DFT results

Y$_{3}$In$_{2}$Ga$_{3}$O$_{12}$ (Ia$\bar{3}$d, No. 230) by r2SCAN -> volume 12 Å³/atom
Sc$_{2}$Ti$_{2}$O$_{5}$Se$_{2}$ (I4/mmm, No. 139) by r2SCAN -> volume 15 Å³/atom
Sc3Ni4Sn2 (P-3m1) by r2SCAN -> volume 16 Å³/atom
Sr$_{3}$Co$_{2}$O$_{5}$Cl$_{2}$ (Imm2, No. 44) by r2SCAN+U -> volume 15 Å³/atom [measured: Sr3Co2O5Cl2 (I4/mmm): volume 15.06 Å³/atom (diffraction)]
Ti5NbC4 (C2/m) by r2SCAN -> volume 12 Å³/atom
V$_{3}$Pt$_{5}$ (P4/mmm, No. 123) by r2SCAN -> volume 14 Å³/atom
Na$_{2}$AgBi (Cmcm, No. 63) by r2SCAN+rVV10 -> volume 27 Å³/atom
Y$_{6}$PtTe$_{3}$Se$_{2}$ (C2/m, No. 12) by r2SCAN+rVV10 -> volume 27 Å³/atom
NbCuGa$_{2}$ (P4/mmm, No. 123) by r2SCAN -> volume 15 Å³/atom
YZnGe (P6$_{3}$/mmc, No. 194) by r2SCAN -> volume 20 Å³/atom
FrMnF$_{4}$ (P4/n, No. 85) by r2SCAN+U -> volume 17 Å³/atom
TiTaFe$_{2}$ (P4/mmm, No. 123) by r2SCAN -> volume 14 Å³/atom
LaPd$_{6}$Au (P4/mmm, No. 123) by r2SCAN -> volume 17 Å³/atom
SrRu3Sn6 (Cmcm) by r2SCAN -> volume 23 Å³/atom
Fe$_{2}$Nb$_{2}$O$_{7}$ (C2/m, No. 12) by r2SCAN+U -> volume 14 Å³/atom
MnPa$_{6}$Br$_{15}$ (Im$\bar{3}$m, No. 229) by r2SCAN+U+rVV10 -> volume 32 Å³/atom
Ca$_{2}$InAl (P4/mmm, No. 123) by r2SCAN -> volume 27 Å³/atom
Hg$_{3}$ZrSe$_{2}$F$_{6}$ (P$\bar{3}$m1, No. 164) by r2SCAN -> volume 19 Å³/atom
MnRu$_{2}$ (C2/m, No. 12) by r2SCAN -> volume 13 Å³/atom
Y2Pt6ZnB (R-3m) by r2SCAN -> volume 18 Å³/atom
Zr3Ni4Si2 (P-62m) by r2SCAN -> volume 15 Å³/atom
Ti$_{3}$Ir (Fm$\bar{3}$m, No. 225) by r2SCAN -> volume 16 Å³/atom [measured: Ti3Ir (Pm-3n): volume 15.71 Å³/atom (diffraction)]
Sr$_{3}$TiNb$_{4}$O$_{15}$ (Pc, No. 7) by r2SCAN -> volume 13 Å³/atom
Y$_{3}$Ir$_{2}$In (P4/mmm, No. 123) by r2SCAN -> volume 22 Å³/atom
BaCaMg2In2 (P-3m1) by r2SCAN -> volume 31 Å³/atom
RbCoBr$_{4}$ (I4$_{1}$/amd, No. 141) by r2SCAN+U+rVV10 -> volume 38 Å³/atom
Ni2CuZn3 (P4/mmm) by r2SCAN -> volume 12 Å³/atom
TiAuAl (F-43m) by r2SCAN -> volume 19 Å³/atom
V$_{15}$Mo (Cmmm, No. 65) by r2SCAN -> volume 14 Å³/atom
Hf$_{4}$Mn$_{2}$In$_{5}$ (P2/m, No. 10) by r2SCAN -> volume 21 Å³/atom
ZrNbC$_{2}$ (P4/mmm, No. 123) by r2SCAN -> volume 12 Å³/atom
Pd$_{2}$RuO$_{6}$ (P4$_{2}$/mnm, No. 136) by r2SCAN -> volume 11 Å³/atom